Calculated properties

## Zr2FeZn (space group P4/mmm, no. 123)
PBEsol+DMFT results
maximum long-time d-shell magnetic moment in the paramagnetic phase: 0.712 μ_B
largest instantaneous d-electron local moment: 1.839 μ_B
m*/m_band: 1.783

## BSe (boron monoselenide), 2D slab, two layers, parallel, Se over B
r2SCAN+D3(BJ) results
ionization potential (IP): 5.6 eV

## NdReGe (space group P4/nmm, no. 129)
PBEsol results
DOS spin polarization near E_F: 63.41 %
highest spin moment of any atom: 3.065 μ_B

## Fe2RuRhPt2 (space group P4mm, no. 99), 1 + 1 superlattice
LDA results
remark: not the ground state; doubtful: it includes the strain energy of another functional's geometry
formation energy from the elements: 0.0 eV atom⁻¹

## CuRu4 (space group C2/m, no. 12)
OFR2 results
calculated E_gap: 0.0 eV

## Sn3Ge3S2Se2Te2 (space group Pmn21, no. 31), 2 + 2 superlattice
SG4 results
remark: doubtful: it relaxed to a cell whose proportions differ from the given one's by over 8%
calculated E_gap: 0.0 eV

## LaRuIrAsSi (space group P4mm), 1 + 1 superlattice
WC results
mean atomic volume: 18 A^3/atom

## A15 Nb3Sb
SevenNet-0 (machine-learned potential) results
mean atomic volume: 19 A^3/atom
experiment: volume 18.24 Å³/atom (diffraction)

## BaGe2 (barium digermanide) (space group P-3m1, no. 164)
PBEsol results
formation energy from the elements: -0.6 eV atom⁻¹

## Li2MnBr2Cl2 (space group Pmm2), 2 + 2 superlattice
PBEsol results
avg. distance from Cl to its 4 NNs: 2.565 angstrom

## ordered SrSe0.25S0.25Te0.5 (space group Pmm2, no. 25)
LAK results
remark: doubtful: it includes the strain energy of another functional's geometry
formation energy from the elements: -2.1 eV atom⁻¹

## ordered Sr0.5Ca0.5AuBi (space group P3m1, no. 156), 1 + 1 superlattice
r2SCAN results
theoretical density: 9.256 g cm⁻³
mean distance to the closest neighbouring atom: 2.980 angstrom
a-axis lattice constant: 4.820 angstrom
c-axis lattice parameter: 8.378 angstrom
avg. distance from Ca to its 14 NNs: 3.523 angstrom
avg. distance from Sr to its 14 NNs: 3.661 angstrom